Simulation summary

monoclinic TiV$_5$ (C2/m, #12) by PET-OMat-S (machine-learned potential) -> mean atomic volume 14 Å3/atom
InGa4P3NSb (Cm) by DFT (PBEsol) -> mean atomic volume 20 Å3/atom
trigonal YZr$_2$N$_3$ (P$\bar{3}$m1, #164) by r2SCAN+SOC -> mean atomic volume 13 Å3/atom
orthorhombic Ti$_2$W$_2$Co$_2$NiPt (Cmmm, #65) by DFT (PBEsol) -> mean atomic volume 13 Å3/atom
rhombohedral calcium zirconium oxide (CaZrO$_3$) (R3c, #161) by MACE-MPA-0+D3(BJ) (machine-learned potential) -> mean atomic volume 13 Å3/atom; vs lab value: CaZrO3 (Pm-3m): volume 12.99 Å³/atom (diffraction)
triclinic Ni$_6$Fe$_4$CoPt (P1, #1) by MACE-MPA-0 (machine-learned potential) -> mean atomic volume 12 Å3/atom
HoB12 (Fm-3m) by DFT (PBEsol) -> mean atomic volume 8 Å3/atom
hexagonal ScZr$_2$Zn$_6$ (P6/mmm, #191) by DFT (PBEsol) -> mean atomic volume 17 Å3/atom